First-principles data

crystal; space group; system; functional; remark; atomic volume [A^3/atom]; experimental value
HfPdZn2; F-43m; -; r²SCAN; -; 15.8; -
orthorhombic VCrPt4; Pmmm; +1.5% uniaxial strain parallel to [010]; HSE06; doubtful: the cells may be in different spin or electronic states, so their differences needn't come from the stated change; 15.0; -
double perovskite Ba2CdWO6; Fm-3m; -; PBEsol; -; 14.5; -
orthorhombic SrZnInAl2; Imm2; -; HSE06; -; 22.8; -
WO3; P21/c; -; r²SCAN; -; 13.3; WO3 (P4/nmm): volume = 13.83 Å³/atom (diffraction)
Cs5K3S2Se2; Cm; -1.2% uniaxial strain along [100]; PET-OMat-S (machine-learned potential); -; 44.5; -
TlLiCa3O4; Cm; -; MACE-MPA-0 (machine-learned potential); -; 17.2; -
hexagonal Sc2Sn; P63/mmc; -; HSE12+SOC; -; 22.4; -
Zr2Se; Cmcm; -; HSE06; -; 21.6; Zr2Se (Pnnm): volume = 19.91 Å³/atom (diffraction)
Ga3N2As; P3m1; -; r²SCAN+rVV10+SOC; -; 14.5; -
cubic Be4IrAl; F-43m; -; r²SCAN; -; 9.4; -
YInO3; Pnma; +0.8% biaxial strain in the (010) plane; PET-OMat-S+D3(BJ) (machine-learned potential); -; 13.1; unstrained YInO3 (P63cm): volume = 13.86 Å³/atom (diffraction)
KRb3Pt2H4; P-4m2; -1.6% uniaxial strain along [100]; AM05; -; 26.3; -
rhombohedral Li2YO6I; R-3; pressurized to 4 GPa; r²SCAN; -; 11.2; -
HfS3; P21/m; -; LDA; -; 19.2; -
tetragonal V2SiO5; I41/amd; -1.5% uniaxial strain parallel to [001]; MACE-MPA-0 (machine-learned potential); -; 11.5; -
orthorhombic YSF; Pnma; -; HSE06; -; 19.3; YSF (P63/mmc): volume = 19.88 Å³/atom (diffraction)
CaAgCuSi2; I-4m2; at 3 GPa; PET-MAD-S 1.6 (machine-learned potential); -; 17.0; -
tetragonal MgZnS2; I-42d; -; MACE-MPA-0 (machine-learned potential); -; 21.7; -
rhombohedral Sc2PdAl3; R-3m; -; PBEsol; -; 17.2; -
NbW2Mo2C5; P3m1; -; OFR2; -; 10.6; -
hexagonal KScTe2; P63/mmc; -; LDA; -; 30.0; -
SrCdCu4O6; Pmm2; -; MACE-MPA-0 (machine-learned potential); -; 13.1; -
K3AuSe2; R-3c; -; LDA; -; 31.9; volume = 34.49 Å³/atom (diffraction)
rhombohedral Al2GaSb3; R3; -; optB88-vdW; -; 30.3; -
tetragonal CuAuIn4; P4/mmm; -; PBEsol; -; 21.9; -
MnFePtGa; F-43m; -; BLYP; -; 14.1; -
Sc2ZnGa; Fm-3m; -; PBEsol; -; 18.0; -
tetragonal MoWO4; P4/mmm; -; optB88-vdW; doubtful: a missing or small moment may come from starting with too little spin, or none; 10.0; -
CsLiMnTe2; I-4m2; -1.6% biaxial strain in the (001) plane; r²SCAN; not the ground state; 32.5; -
trigonal Al2BAs3; P3m1; +1% isotropic strain within the (0001) plane; PBEsol; -; 20.1; -
trigonal InGa4AlSb6; P3m1; -; PBEsol; -; 29.6; -